Simulation summary

formula  space group  case  measured  method  remark  result
Ga2AlB2N5  R3m  -  -  PET-MAD-S 1.6 (machine-learned potential)  -  V/N 9.0 Å³ per atom
Cu3TaSe4  I-42m  -  -  DFT (r2SCAN)  -  V/N 21.8 Å³ per atom
Au₈SiGe₃S₁₂  P1  -  -  DFT (r2SCAN)  -  ΔHf -0.21 eV atom⁻¹
Lu₃InO₆  R3̄  -  -  DFT-PBEsol  -  me* 0.38 m0
Sr₂Mn₃Sb₂O₂  I4/mmm  FM state  -  DFT (r2SCAN)  -  magnetic moment 1.52 Bohr magnetons per atom
TaCo  P4/mmm  with the lattice vectors of TaPd  -  DFT (LDA)  -  DOS within ~0.2 eV of EF 1.285 states/eV per atom; average Fermi velocity 3.903 10⁵ m/s; maximum local spin moment 0.000 Bohr magnetons
Hf₃ZrC₂  Pm  -  -  SevenNet-l3i5 (machine-learned potential)  -  V/N 17.1 Å³ per atom
Cu₂InGaSe₂Te₂  C2  -  -  DFT-PBEsol  -  bulk modulus K 60 GPa
WSe2  P-6m2  +1.8% shear strain between [11-20] and [1-100]  unstrained WSe2 (layer-type, P63/mmc): band gap 1.2 eV  hybrid DFT (HSE06)  -  computed VBM–CBM gap 1.61 eV
In3GaAs4  Amm2  +1.5% biaxial strain in the (001) plane  -  r2SCAN50  -  V/N 27.9 Å³ per atom
MgIn2SiN4  I-42m  +2.4% biaxial strain in the (001) plane  -  DFT-PBEsol  -  me* 0.18 m0
Au₂SnBi  P3̄m1  -  -  DFT (r2SCAN)  -  V/N 24.5 Å³ per atom
C₅FeO₅  C2/c  -  -  PBEsol+DMFT  -  highest long-lived on-site d-electron moment in the paramagnetic (PM) phase 0.035 Bohr magnetons; maximum equal-time d-shell moment 1.498 Bohr magnetons
Ti2MoGe6  C222  -  -  WC  -  DOS within ~0.2 eV of EF 0.338 states/eV per atom
Cd₂ZnSSe₂  Cmc2₁  -  -  r2SCANh  -  computed direct band gap 2.041 eV
BaPtGe₂  R3̄m  -  -  vdW-DF3-opt1  -  V/N 23.2 Å³ per atom
Li6Si  R-3m  -  -  DFT (LDA)  -  computed VBM–CBM gap 0.00 eV
SnF₄  C2/c  -  -  r2SCAN+D3(BJ)  without LO-TO splitting  highest-frequency Γ mode without LO–TO splitting 546 cm⁻¹
N  P6₃/mmc  -  N2 (Pa-3): optical gap 8.5 eV (film, 6 K, VUV absorption)  evGW@r2SCAN  -  computed VBM–CBM gap 15.07 eV
ZrMo₃  Fm3̄m  with the lattice vectors of TiMo₃  -  EAM (force field)  -  G_Hill 108.0 GPa; Young's modulus (Voigt–Reuss–Hill average) 286.6 GPa; elastic modulus C11 411.2 GPa; elastic modulus C12 210.1 GPa; elastic modulus C44 113.2 GPa; Hill-averaged Poisson ratio 0.328
Zn₃Se₂Te  I4̄m2  under uniaxial strain of +3% in the [100] direction, other dimensions fixed  -  WC+SOC  -  computed VBM–CBM gap 0.49 eV
Bi₂Sb₂S₃Te₃  P2/m  -  -  MN15  -  computed VBM–CBM gap 1.44 eV
Ag2HgGeSe2Te2  P1  P1 order with 50% unlike pairs  -  hybrid DFT (HSE06)  -  computed VBM–CBM gap 0.23 eV
MgInF₅  C2/c  -  -  MACE-MPA-0 (machine-learned potential)  -  lowest zone-center optical phonon frequency (negative if imaginary) 61.48 cm⁻¹